{"compound": "GaAl₄PAs₄", "space_group": "No. 8", "method": "PBEsol", "polycrystalline longitudinal sound velocity [km/s]": 5.856, "transverse wave speed cT in a polycrystalline solid [km/s]": 3.312, "θD from elastic constants [K]": 389.6}
{"compound": "MoW₂Mn₆Si₃", "space_group": "No. 12", "method": "HSE06", "polycrystalline longitudinal sound velocity [km/s]": 7.214, "transverse wave speed cT in a polycrystalline solid [km/s]": 4.196, "θD from elastic constants [K]": 609.1}
{"compound": "MgNbCo₂", "space_group": "No. 225", "method": "SevenNet-0 (machine-learned potential)", "polycrystalline longitudinal sound velocity [km/s]": 5.658, "transverse wave speed cT in a polycrystalline solid [km/s]": 2.405, "θD from elastic constants [K]": 336.9}
{"compound": "InAlGa₄PAs₅", "space_group": "No. 8", "method": "PET-OMat-S (machine-learned potential)", "polycrystalline longitudinal sound velocity [km/s]": 4.794, "transverse wave speed cT in a polycrystalline solid [km/s]": 2.779, "θD from elastic constants [K]": 317.5}
{"compound": "ScHfIrCo", "space_group": "No. 216", "method": "PET-OMat-S (machine-learned potential)", "polycrystalline longitudinal sound velocity [km/s]": 4.573, "transverse wave speed cT in a polycrystalline solid [km/s]": 2.427, "θD from elastic constants [K]": 316.6}
{"compound": "Al₃GaPAs₂Sb", "space_group": "No. 1", "method": "PET-OMat-S (machine-learned potential)", "polycrystalline longitudinal sound velocity [km/s]": 5.399, "transverse wave speed cT in a polycrystalline solid [km/s]": 3.108, "θD from elastic constants [K]": 354.4}
{"compound": "BaSrFe2Rh2P4", "space_group": "C222", "method": "HSE06", "polycrystalline longitudinal sound velocity [km/s]": 5.412, "transverse wave speed cT in a polycrystalline solid [km/s]": 3.143, "θD from elastic constants [K]": 396.4}
{"compound": "AgAl3In2Se8", "space_group": "P-4", "method": "PBEsol", "polycrystalline longitudinal sound velocity [km/s]": 3.401, "transverse wave speed cT in a polycrystalline solid [km/s]": 1.874, "θD from elastic constants [K]": 210.8}
{"compound": "CrCoIr2", "space_group": "P4/mmm", "method": "PBEsol", "polycrystalline longitudinal sound velocity [km/s]": 6.001, "transverse wave speed cT in a polycrystalline solid [km/s]": 3.568, "θD from elastic constants [K]": 507.5}
{"compound": "Ga₂Al₂BP₅", "space_group": "No. 8", "method": "PET-OMat-S (machine-learned potential)", "polycrystalline longitudinal sound velocity [km/s]": 7.215, "transverse wave speed cT in a polycrystalline solid [km/s]": 4.243, "θD from elastic constants [K]": 526.9}
{"compound": "Sc₃Hf₂ZrRu₃Ir₃", "space_group": "No. 44", "method": "PBEsol", "polycrystalline longitudinal sound velocity [km/s]": 5.087, "transverse wave speed cT in a polycrystalline solid [km/s]": 2.726, "θD from elastic constants [K]": 356.4}
{"compound": "TaNb3C2", "space_group": "Pmc21", "method": "PBEsol", "polycrystalline longitudinal sound velocity [km/s]": 6.602, "transverse wave speed cT in a polycrystalline solid [km/s]": 3.679, "θD from elastic constants [K]": 509.3}
{"compound": "Au₂AsPO₈", "space_group": "No. 5", "method": "N12", "remark": "doubtful: it relaxed to a cell whose proportions differ from the given one's by over 8%", "polycrystalline longitudinal sound velocity [km/s]": 2.875, "transverse wave speed cT in a polycrystalline solid [km/s]": 1.622, "θD from elastic constants [K]": 215.1}
{"compound": "W₄ReMo₃Sn₄", "space_group": "No. 38", "method": "PBEsol", "polycrystalline longitudinal sound velocity [km/s]": 4.756, "transverse wave speed cT in a polycrystalline solid [km/s]": 2.655, "θD from elastic constants [K]": 334.2}
{"compound": "Al3Ga3P5As", "space_group": "P1", "method": "GFN1-xTB (tight binding)", "polycrystalline longitudinal sound velocity [km/s]": 5.829, "transverse wave speed cT in a polycrystalline solid [km/s]": 3.307, "θD from elastic constants [K]": 390.7}
{"compound": "InGaB₄As₆", "space_group": "No. 8", "method": "PET-OMat-S (machine-learned potential)", "polycrystalline longitudinal sound velocity [km/s]": 5.670, "transverse wave speed cT in a polycrystalline solid [km/s]": 3.357, "θD from elastic constants [K]": 426.8}
{"compound": "CaTi₂InGa₃", "space_group": "No. 42", "method": "PBEsol", "polycrystalline longitudinal sound velocity [km/s]": 5.054, "transverse wave speed cT in a polycrystalline solid [km/s]": 2.891, "θD from elastic constants [K]": 362.7}
{"compound": "Sr₃Zn₃Si₂Ge", "space_group": "No. 155", "method": "PBEsol", "polycrystalline longitudinal sound velocity [km/s]": 4.790, "transverse wave speed cT in a polycrystalline solid [km/s]": 2.901, "θD from elastic constants [K]": 333.3}
{"compound": "Al₇GaN₄P₄", "space_group": "No. 1", "method": "PET-MAD-S 1.6 (machine-learned potential)", "polycrystalline longitudinal sound velocity [km/s]": 8.663, "transverse wave speed cT in a polycrystalline solid [km/s]": 4.989, "θD from elastic constants [K]": 671.5}
{"compound": "NbFe₂In", "space_group": "No. 225", "method": "PET-OMat-S (machine-learned potential)", "polycrystalline longitudinal sound velocity [km/s]": 5.758, "transverse wave speed cT in a polycrystalline solid [km/s]": 3.179, "θD from elastic constants [K]": 432.8}
{"compound": "Fe₅Pt₄Pd", "space_group": "No. 10", "method": "PBEsol", "polycrystalline longitudinal sound velocity [km/s]": 5.059, "transverse wave speed cT in a polycrystalline solid [km/s]": 2.727, "θD from elastic constants [K]": 381.8}
{"compound": "CsTiTeSe", "space_group": "No. 9", "method": "PBEsol", "polycrystalline longitudinal sound velocity [km/s]": 2.199, "transverse wave speed cT in a polycrystalline solid [km/s]": 1.151, "θD from elastic constants [K]": 114.9}
{"compound": "InGa2Al3Sb2P4", "space_group": "P1", "method": "PET-OMAD-S+D3(BJ) (machine-learned potential)", "polycrystalline longitudinal sound velocity [km/s]": 5.235, "transverse wave speed cT in a polycrystalline solid [km/s]": 2.855, "θD from elastic constants [K]": 334.0}
{"compound": "Ni₄Co₈Pd₃Pt", "space_group": "No. 156", "method": "PBEsol", "polycrystalline longitudinal sound velocity [km/s]": 5.748, "transverse wave speed cT in a polycrystalline solid [km/s]": 3.012, "θD from elastic constants [K]": 441.9}
{"compound": "double perovskite NaBa₂O₆I", "method": "WC", "polycrystalline longitudinal sound velocity [km/s]": 5.182, "transverse wave speed cT in a polycrystalline solid [km/s]": 3.069, "θD from elastic constants [K]": 413.9}
{"compound": "LiCdHgGaTe4", "space_group": "I-4", "method": "PBEsol+D3(BJ)", "polycrystalline longitudinal sound velocity [km/s]": 3.087, "transverse wave speed cT in a polycrystalline solid [km/s]": 1.461, "θD from elastic constants [K]": 156.0}
{"compound": "FePd₂Cu", "space_group": "No. 123", "method": "PBEsol", "polycrystalline longitudinal sound velocity [km/s]": 5.139, "transverse wave speed cT in a polycrystalline solid [km/s]": 2.553, "θD from elastic constants [K]": 361.7}
{"compound": "AgAuCu₄I₄Br₄", "space_group": "No. 44", "method": "GFN1-xTB (tight binding)", "polycrystalline longitudinal sound velocity [km/s]": 2.532, "transverse wave speed cT in a polycrystalline solid [km/s]": 1.223, "θD from elastic constants [K]": 129.8}
{"compound": "In₈As₂PSb₅", "space_group": "No. 8", "method": "PET-MAD-S 1.6+D3(BJ) (machine-learned potential)", "polycrystalline longitudinal sound velocity [km/s]": 3.735, "transverse wave speed cT in a polycrystalline solid [km/s]": 1.960, "θD from elastic constants [K]": 206.7}
{"compound": "KNaLi₄Ag₂I₈", "space_group": "No. 8", "method": "PBEsol", "polycrystalline longitudinal sound velocity [km/s]": 2.225, "transverse wave speed cT in a polycrystalline solid [km/s]": 0.792, "θD from elastic constants [K]": 81.10}
{"compound": "Rb₃TeF", "space_group": "No. 221", "method": "r²SCAN", "polycrystalline longitudinal sound velocity [km/s]": 3.093, "transverse wave speed cT in a polycrystalline solid [km/s]": 1.809, "θD from elastic constants [K]": 184.8}
{"compound": "AlN", "space_group": "Fm-3m", "method": "PBEsol", "polycrystalline longitudinal sound velocity [km/s]": 11.76, "transverse wave speed cT in a polycrystalline solid [km/s]": 7.460, "θD from elastic constants [K]": 1208, "experiment": "AlN (P63mc): longitudinal speed of sound = 10.4 km/s, transverse speed of sound = 6.4 km/s (from the single-crystal elastic constants); AlN (wurtzite, P63mc): Debye temperature = 950 K (0 K, calorimetric)"}